Computed values

| formula | space group | system | theory | remark | result | measured |
|---|---|---|---|---|---|---|
| orthorhombic RhMoSi | #62 | (112) surface | r2SCAN meta-GGA | - | surface energy 2.26 J/m2 | - |
| TiWNi6 | P-6m2 | (0001) surface | r2SCAN meta-GGA | on the WNi3 side of (0001), next to Ni and W | energy of H2S's fragments side by side in r2SCAN -2.02 eV | - |
| triclinic Cr8Sr7BaO32 | #1 | - | r2SCAN meta-GGA | - | magnetic moment 0.00 μB/atom | - |
| orthorhombic BeGeN2 | #33 | - | HSE06 hybrid DFT | - | formation energy -0.69 eV/atom | - |
| trigonal Ba2H2S | #164 | - | HSE06 hybrid DFT | - | calculated band gap 3.05 eV | - |
| 6H-silicon carbide | #186 | - | an optimally tuned hybrid (PBE-based) | - | calculated excess of the least direct gap over the band gap, by the optimally tuned hybrid 1.21 eV; tuned share of exact exchange at short range 25.4 %; spread of the Wannier function that it's tuned on 2.05 Å² | - |
| Cu2MnTe2 | R-3m | - | r2SCAN meta-GGA | - | volume 21.4 Å³/atom | - |
| CaZn2F6 | Pbcn | ion: Mn2+ | a hybrid's calculation of manganese's light (HSE06 ΔSCF on r2SCAN+U's structure, scaled to measurement) | - | energy of Mn²⁺'s emission 2.324 eV | - |
| MgVO3 | P-1 | (101) surface, on: anion | r2SCAN meta-GGA | - | adsorption energy of H on an anion -0.28 eV | - |
| tetragonal GaCo4Mn3 | #139 | (114) surface | r2SCAN meta-GGA | - | surface energy 2.25 J/m2 | - |
| triclinic Os2KO6 | #2 | (101) surface | r2SCAN+rVV10 | - | work function 4.51 eV | - |
| orthorhombic BeSr2P2 | #36 | - | HSE06 hybrid DFT | - | volume 24.7 Å³/atom | - |
| tetragonal germanium dioxide | - | - | the study of doping limits (r2SCAN, against HSE06's band edges) | - | n-type doping limit below the conduction-band bottom -1.20 eV; p-type doping limit above the valence-band top 0.51 eV | - |
| pyrochlore lanthanum stannate | - | - | HSE06 hybrid DFT | - | calculated least direct gap 4.39 eV | band gap = 4.3 eV (pyrochlore) |
| monoclinic V5C2 | #15 | (110) surface | r2SCAN meta-GGA | - | surface energy 3.19 J/m2 | - |
| monoclinic ZnMg2Te3 | #9 | - | r2SCANh | - | calculated band gap 3.11 eV | - |
| tetragonal CdSr3O | #123 | - | r2SCAN meta-GGA | - | density 4.58 g/cm³; energy above competing phases 36 meV/atom; cohesive energy 3.16 eV/atom; states at Fermi level 0.64 per eV per atom | - |
| rhombohedral ThB2C | #166 | (11-23) surface | DFT (PBEsol) | - | surface energy 1.93 J/m2 | - |
| orthorhombic lead scandium antimonate | #44 | - | HSE06 hybrid DFT | - | volume 13.5 Å³/atom | - |
| Li2LaCu9 | R-3m | slab: large | r2SCAN meta-GGA | - | adsorption energy of H by r2SCAN -0.53 eV | - |
| orthorhombic NiBaO2 | #63 | interstitial F atom | r2SCAN+U | - | binding energy of one added F atom 3.28 eV; volume that one added F atom takes up 7.3 Å³; change of the cell's net moment with one F atom added 2.99 μB | - |
| tetragonal Cd7Hg16Mg8GeS32 | #121 | - | HSEsol | - | magnetic moment 0.00 μB/atom | - |
| AgCuHgSiS4 | I-4 | (001) surface | r2SCAN+rVV10 | - | surface energy 0.48 J/m2 | - |
| orthorhombic gallium monoxide | #44 | - | HSE06 hybrid DFT | - | magnetic moment 0.00 μB/atom | - |
| Co5Ga6 | Immm | (011) surface | r2SCAN meta-GGA | - | work function 4.15 eV | - |
| monoclinic Mg2GeSiN4 | #7 | - | a calculation of effective masses (r2SCAN on HSE06's structure, without spin-orbit coupling) | - | holes' distance to the next band at their edge 0.10 eV | - |
| PtTe | R-3m | - | r2SCAN+rVV10 | with most of the surface rearranged | elongation of the equilibrium shape 1; flatness of the equilibrium shape 2.82; share of the equilibrium shape on its main form of face 49 %; mean surface energy of the equilibrium shape 0.62 J/m²; formation energy of a 5 nm particle -0.231 eV per atom; sphericity of the equilibrium shape 0.78 | - |
| tetragonal SnAlCuSe4 | #82 | - | r2SCAN meta-GGA | - | volume 25.0 Å³/atom | - |
| triclinic Sn15Zn16CrSb16As16 | #1 | - | r2SCAN+rVV10 | - | shear modulus 30 GPa; Young's modulus 76 GPa | - |
| KAg2SbS4 | I-42m | - | r2SCAN+rVV10 | - | formation energy -0.48 eV/atom | - |
| monoclinic InMgCuTe3 | #8 | - | r2SCAN+rVV10 | - | bulk modulus 46 GPa | - |
| Ta3GaC | Cmcm | (130) surface | BEEF-vdW, on RPBE's structures | - | adsorption energy of CO by BEEF-vdW -1.95 eV | - |